Calculated properties

formula  symmetry  system  theory  remark  result  experimental value
monoclinic Mo₂W₂S₇Se  Pm, No. 6  -0.5% biaxial strain parallel to (001)  PBE+D3(BJ)  doubtful: the k-points may have missed a band edge, or a crossing of bands  electron effective mass 0.58 m₀  -
MnPbCl₂I₂  -  free-standing 2D crystal, isotropic in-plane strain of +4.8%  DFT-PBEsol  -  electron affinity (EA) 4.13 eV  -
trigonal NiAlCo  P3m1, No. 156  -  DFT-PBEsol  -  ρ × λ (directional average) 9.631 10⁻¹⁶ Ω m²; ab-plane ρ × λ 8.932 10⁻¹⁶ Ω m²; ρ × λ parallel to the c axis 11.42 10⁻¹⁶ Ω m²  -
rhombohedral HgCdSeTe  R3m, No. 160  -  DFT-PBEsol  -  lattice parameter a 4.472 Å; unit-cell parameter c 21.84 Å; ρ_calc 6.843 g/cm3; mean nearest-neighbour distance 2.686 Å; shortest bond length from Se to its first coordination sphere 2.631 Å; longest Se bond length in the first coordination shell 2.706 Å  -
orthorhombic Cd₃Se₂Te  Cmc2₁, No. 36  -1% biaxial strain parallel to (010)  bond-order (force field)  -  cell volume per atom 29.2 Å³/atom  -
tetragonal PbTiO3  P4mm  +1.2% biaxial strain in the (100) plane  DFT-PBE  doubtful: it includes the strain energy of another functional's geometry  strain energy Es -4.177 meV/atom  -
orthorhombic AlCuTi₂  Cmmm, No. 65  at p = 4 GPa  DFT-PBEsol  -  near-Fermi-level density of states (DOS, window half-width ≈ 0.2 eV) 1.013 states/eV per atom; mean magnitude of the group velocity on the Fermi surface 3.086 10⁵ m/s  -
cubic Fe₂Nb₄C  Fd-3m, No. 227  -  DFT-PBE  -  lattice parameter a 11.76 Å  -
hexagonal Al₂Co₃Ni₃  P-6m2, No. 187  at the lattice parameters of Ir₃Co₃Al₂  DFT (LDA)  -  near-Fermi-level density of states (DOS, window half-width ≈ 0.2 eV) 1.566 states/eV per atom; spin polarisation in the vicinity of the Fermi level -78.55 %; largest on-site spin moment 1.166 μB  -
cinnabar CdTe  P3221  on the lattice of HgTe  DFT-PBEsol  -  C44 19.77 GPa; polycrystalline Poisson's ratio ν (Hill average) 0.282; longitudinal wave velocity of the polycrystalline aggregate 2.929 km/s; transverse acoustic velocity vT in polycrystalline form 1.614 km/s; Debye temperature derived from elastic moduli 172.4 K  unstrained CdTe (F-43m): Poisson's ratio 0.4; unstrained CdTe (cubic, F-43m): Debye temperature 160 K; unstrained CdTe (zincblende, F-43m): longitudinal speed of sound 3.4 km/s (300 K), transverse speed of sound 1.7 km/s (300 K)
monoclinic ZnMgO₂  Cm, No. 8  -0.75% biaxial strain parallel to (001)  DFT-PBEsol  -  theoretical Eg^dir 1.889 eV  ZnMgO2 (alloy, P63mc): band gap 4.5 eV (film)
tetragonal Ge₂SnTiO₆  P4mm, No. 99  -  DFT-PBEsol  -  mh* (harmonic average over directions) 0.738 m₀  -